compound; space group; system; functional; result; expt.
RuNbO4; Cmmm; uniaxial [100] strain of -0.8%; HSEsol; maximum local spin moment 0.717 μB; -
EuCoSn3; Cmmm; -; PBE+U; maximum local spin moment 6.730 μB; -
Hg2NiF4; Imma; -; r2SCAN; maximum local spin moment 1.750 μB; -
MnO; R-3m; -; WC+U; maximum local spin moment 4.503 μB; ordered moment = 4.7 μB (NaCl type, rhombohedrally distorted, for Mn)
GdAu2Sb2; P21/m; -; PBE+U; maximum local spin moment 6.900 μB; -
FePt3Co2; Pmmm; -; WC; maximum local spin moment 3.058 μB; -
CoCrNiO4; Imma; -; r2SCAN; maximum local spin moment 2.830 μB; -
NaMnVF6; P42nm; +0.5% biaxial strain in the (001) plane; HSEsol; maximum local spin moment 4.636 μB; -
CaEu2Al3Ge3; P63/mmc; -; PBE+U; maximum local spin moment 6.720 μB; -
MoVS2Se2; P-6m2; +1.2% biaxial strain in the (0001) plane; SCAN; maximum local spin moment 1.111 μB; -
MnAs2O6; P-31m; -; PBE+U; maximum local spin moment 4.556 μB; -
CuF2; Pbca; uniaxial [100] strain of +0.5%; r2SCAN+D3(BJ); "maximum local spin moment 0.742 μB; E(ε) − E(0) 0.073 meV per atom; stress along the uniaxial loading direction (positive for tension) 0.411 GPa"; CuF2 (P21/c): ordered moment = 0.75 μB (for Cu, at 1.9 K, by neutron diffraction, on a powder)